Simulation summary

| formula | symmetry | system | method | remark | result | measured |
|---|---|---|---|---|---|---|
| Zn2TiO4 | P4322 | -0.75% biaxial strain in the (001) plane | r2SCAN | - | strain energy 0.773 meV per atom; mean in-plane stress (negative in compression) -1.500 GPa | - |
| Ca$_{3}$MgC$_{6}$ | Pm | - | r2SCAN | - | calculated VBM–CBM gap 1.38 eV | - |
| Pt$_{7}$Al | Fm$\bar{3}$m | - | EAM (force field) | - | average volume per atom 15.0 Å3/atom | - |
| monoclinic AlNbO$_{4}$ | - | -0.75% uniaxial strain parallel to [010] | PBEsol | doubtful | m$_{e}$* 1.31 m_0 | - |
| LaCoGe | P4/nmm | - | PBEsol | - | volumetric mass density 7.559 g/cm³; average nearest-neighbor distance ⟨d$_{NN}$⟩ 2.596 Å; length of lattice vector a 4.123 Å; c-axis lattice parameter 6.989 Å; average distance from the Ge site to its 4 nearest neighbors 2.398 Å | a = 4.194, c = 7.028 Å (diffraction) |
| AuAg$_{3}$ | Pmm2 | - | AM05 | doubtful | electronic density of states near the Fermi level (within about 0.2 eV) 0.305 states/eV per atom; mean Fermi velocity ⟨v$_{F}$⟩ 10.85 10⁵ m/s | - |
| Al$_{4}$GaN$_{5}$ | I$\bar{4}$m2 | - | PET-OMAD-S+D3(BJ) (machine-learned potential) | - | enthalpy of formation -1.36 eV/atom | - |
| Au$_{6}$Si | R$\bar{3}$m | - | SevenNet-l3i5 (machine-learned potential) | without LO-TO splitting | top zone-centre optical mode 128 cm-1 | - |
| Ge5S2SeTe2 | I4mm | - | mTASK | - | R(589 nm) 57.73 %; refractive index at a wavelength of 589 nm 4.626; Im(ñ) at 589 nm 3.482; refractive index at a wavelength of 193 nm 1.131; Im(ñ) at 193 nm 1.942 | - |
| 2H-NbS$_{2}$ | - | - | r²SCAN+D3(BJ) | doubtful: a label or description may not fit the structure that was computed | average volume per atom 19.5 Å3/atom | - |
| ScV$_{2}$Ga$_{4}$ | I4/mmm | - | r2SCAN | - | enthalpy of formation -0.48 eV/atom | - |
| BaAgPSe4 | I-4 | - | mBJ | doubtful | directionally averaged hole effective mass (harmonic mean) 2.468 m_0 | - |
| Ir$_{5}$Ni | Cmmm | - | PBEsol+DMFT | - | calculated VBM–CBM gap 0.00 eV | - |
| Ca2Hf2S3O3 | Fmm2 | - | evGW0@r²SCAN | - | calculated E$_{g}$ (direct) 3.356 eV | - |
| Cu$_{6}$Hf$_{2}$TaAs$_{6}$ | P$\bar{3}$1m | (11$\bar{2}$0) in-plane biaxial strain of +3% | AM05 | - | electronic density of states near the Fermi level (within about 0.4 eV) 0.367 states/eV per atom | - |
| Rb$_{3}$ReH$_{6}$ | Fm$\bar{3}$m | - | TPSS | - | electronic density of states near the Fermi level (within about 0.2 eV) 0.610 states/eV per atom; spin polarization ratio near the Fermi energy -100 %; largest single-site spin moment (m$_{max}$) 0.756 Bohr magnetons | - |